[PBEsol+D3(BJ)] tetragonal RbK2TeH (space group #123), Se_Te, substitution level 1/8: computed largest Eg near the Fermi energy = 2.646 eV, computed E_gap (HOMO-LUMO) = 2.646 eV
[DFT (r2SCAN)] Hf2PtSe4Te2, Va_Te^0 (next to 3 Hf) in a sheet, 27-atom simulation cell: computed largest Eg near the Fermi energy = 0.338 eV, computed E_gap (HOMO-LUMO) = 0.338 eV
[DD-RSH-CAM] 2H delafossite CuAlO2, In_Cu, substitution level 1/8 (remark: doubtful): computed largest Eg near the Fermi energy = 1.155 eV, computed E_gap (HOMO-LUMO) = 1.155 eV
[hybrid DFT (HSE06)] BeHgZn2Te4 (space group I-4): computed largest Eg near the Fermi energy = 1.983 eV, computed E_gap (HOMO-LUMO) = 1.983 eV
[hybrid DFT (HSE06)] Li4OsH6 (space group R-3c), Ir substituting for Os, 1 in 4: computed largest Eg near the Fermi energy = 3.378 eV, computed E_gap (HOMO-LUMO) = 0.000 eV
[DFT (r2SCAN)] monoclinic Ca2AlBiO6 (space group #14) (remark: doubtful: the result may have an error that comes from the set-up or the analysis): computed largest Eg near the Fermi energy = 3.439 eV
[optPBE-vdW] orthorhombic CaInCl3 (space group #63): computed largest Eg near the Fermi energy = 3.541 eV, computed E_gap (HOMO-LUMO) = 3.541 eV
[DFT (PBEsol)] Ge7S2Se4Te (space group R3m), Cl substituting for Te, 1 in 4: computed largest Eg near the Fermi energy = 0.253 eV
[MGGAC] monoclinic Ag2ZnSiO4 (space group #7): computed largest Eg near the Fermi energy = 1.095 eV, computed E_gap (HOMO-LUMO) = 1.095 eV
[DFT (PBEsol)] Ba2MgTeO6 (space group Fm-3m), Rb substituting for Ba, 1 in 8: computed largest Eg near the Fermi energy = 2.139 eV, computed E_gap (HOMO-LUMO) = 0.000 eV
[DD-r²SCANH] MgC2 (space group P42/mnm), Fe substituting for Mg, 1 in 16: computed largest Eg near the Fermi energy = 3.542 eV, computed E_gap (HOMO-LUMO) = 3.542 eV, cell spin magnetic moment = 2 Bohr magnetons, highest spin magnetic moment among all atomic sites = 1.961 Bohr magnetons
[RS-DDH] alpha-PbO (space group P4/nmm): computed largest Eg near the Fermi energy = 2.072 eV, computed E_gap (HOMO-LUMO) = 2.072 eV [lab value: band gap 1.9 eV (litharge (α, tetragonal))]
[DD-r²SCANH] α-Zn3V2O8, Ti_Zn (site 2 of 2), substitution level 1/6 (remark: doubtful): computed largest Eg near the Fermi energy = 2.703 eV [lab value: undoped Zn3V2O8 (Cmce): band gap 2.96 eV (powder, UV-vis absorption edge with integrating sphere)]
[GLLB-SC] trigonal LiBaAlF6 (space group #149), Ne_i^0, 27-atom simulation cell: computed largest Eg near the Fermi energy = 12.91 eV, computed E_gap (HOMO-LUMO) = 12.91 eV
[hybrid DFT (HSE06)] wolframite-type MgMoO4 (space group P2/c), Pb substituting for Mo, 1 in 4 (remark: doubtful): computed largest Eg near the Fermi energy = 2.069 eV [lab value: undoped MgMoO4 (C2/m): band gap 4.97 eV (single crystal, optical absorption edge)]
[DFT (PBEsol)] tetragonal CuInSiTe4 (space group #82), Co_Cu, substitution level 1/5 (remark: doubtful): computed largest Eg near the Fermi energy = 0.205 eV
[hybrid DFT (HSE06)] monoclinic YInAl6N8 (space group #6), Va_N^0 (site 7 of 8), 32-atom simulation cell: computed largest Eg near the Fermi energy = 1.704 eV, computed E_gap (HOMO-LUMO) = 0.000 eV
[hybrid DFT (HSE06)] orthorhombic RbH3O2 (space group #36), Na_Rb, substitution level 1/6: computed largest Eg near the Fermi energy = 5.831 eV, computed E_gap (HOMO-LUMO) = 5.831 eV
[r²SCAN+D3(BJ)-ATM] tetragonal CuInTe2 (space group #122): computed largest Eg near the Fermi energy = 0.482 eV, computed E_gap (HOMO-LUMO) = 0.482 eV [lab value: band gap 0.95 eV]
[hybrid DFT (HSE06)] MgCd5SeTe5 (space group Pm), neutral Cd vacancy (site 3 of 5), 24-atom cell (remark: doubtful: the moment doesn't fit the electron count, so bands are partly filled on this k-mesh): computed largest Eg near the Fermi energy = 1.327 eV, computed E_gap (HOMO-LUMO) = 0.000 eV, cell spin magnetic moment = 1.75 Bohr magnetons, highest spin magnetic moment among all atomic sites = 0.300 Bohr magnetons
[DFT-LDA] triclinic Mg2Hg3Zn2Te7 (space group #1), Al_Zn (site 1 of 2), substitution level 1/4: computed largest Eg near the Fermi energy = 0.272 eV, computed E_gap (HOMO-LUMO) = 0.000 eV
[MS2] cubic PbS2 (space group #205), Al_Pb, substitution level 1/16: computed largest Eg near the Fermi energy = 0.833 eV, computed E_gap (HOMO-LUMO) = 0.000 eV
[hybrid DFT (HSE06)] Ge5SSe3Te (space group R3m), Ga substituting for Ge (next to 3 S), 1 in 20: computed largest Eg near the Fermi energy = 0.448 eV, computed E_gap (HOMO-LUMO) = 0.000 eV
[DFT-LDA] ε-InSe (space group #187), Cu_Se (site 1 of 2), substitution level 1/16 (remark: doubtful): computed largest Eg near the Fermi energy = 0.448 eV [lab value: undoped InSe (P-6m2): band gap 1.31 eV (4 K, near-band-edge photoluminescence peak)]